Calculated properties

Formula; Space group; Case; Method; Remark; Ionization potential [eV]; experimental value
(100) magnesium metasilicate surface; No. 12; t_film = 12.3 Å; DFT-PBEsol; -; 7.75; -
(001) silicon surface; No. 206; 13.3 Å slab, dangling bonds saturated with H; optB86b-vdW; -; 4.41; -
(110) 3C-gallium phosphide surface; -; t_film = 9.7 Å; DFT-r2SCAN; -; 5.61; ionisation energy 6.01 eV ((110) face)
(100) barium zinc oxysulfide surface; No. 63; t_film = 5.9 Å; HSEsol; -; 5.40; -
(11-20) w-indium nitride surface; -; t_film = 9.0 Å; DFT-PBE; -; 5.33; -
SnGeS2Se2; No. 6; two-dimensional structure, 3 monolayers; r2SCAN+rVV10; doubtful; 5.79; -
(010) CsGaSe3 surface; No. 14; t_film = 12.8 Å; DFT (LDA); -; 4.53; -
magnesium oxide; -; film, in (001) orientation,, thickness ~10 Å, Ge replacing the outermost Mg atoms; DFT-r2SCAN; -; 5.33; -
ordered GaTe0.5Se0.5; -; neutral Se_Te center in a sheet, periodic cell with 36 atoms; DFT-PBEsol; doubtful; 5.55; -
(110) cubic lanthanum oxyfluoride surface; No. 216; t_film = 10.2 Å; HSE06@PBE; -; 5.90; -
(100) Al3As2Sb surface; No. 44; t_film = 8.3 Å; DFT-PBEsol; -; 5.22; -
1T-hafnium disulfide; -; two-dimensional structure, 1-layer; PBE0@PBE; -; 7.24; -
(100) Sc5AlN6 surface; No. 12; t_film = 13.4 Å; DFT-PBE; -; 3.35; -
Ge2Sb2Se5; -; sheet; rev-vdW-DF2; -; 5.41; -
BGaAlSb3; P3m1; (11-20) surface, 4.1 Å film; DFT-PBEsol; -; 5.09; -
ZrSn2SeS5; -; sheet; rSCAN; doubtful; 6.78; -
(11-20) Cs2FI surface; No. 166; t_film = 9.6 Å; HSE06@PBE; -; 5.85; -
(110) zinc-blende ZnS surface; No. 216; t_film = 15.4 Å; LAK; -; 6.46; ionisation energy 7.5 eV ((110) face, photoemission)
InTe; I4/mcm; (101) surface, 8.1 Å film; DFT-PBEsol; -; 4.28; -
hexagonal LaCl3; P63/m; (0001) surface, 10.8 Å film; DFT-PBEsol; -; 6.88; -
MnBiSbTe4; R3m; sheet, 2 layers; DFT (LDA); doubtful; 4.58; -
(110) chalcopyrite cadmium germanium arsenide surface; -; t_film = 12.6 Å; DFT-r2SCAN; -; 5.23; -
BaPbSn2O6; I-42m; (100) surface, 5.8 Å film; DFT-PBEsol; -; 4.98; -
Cu2SnS3; Cc; (010) surface, 16.9 Å film; DFT (LDA); -; 5.04; Cu2SnS3 (Cc): ionisation energy 5.18 eV (powder, photoemission yield spectroscopy)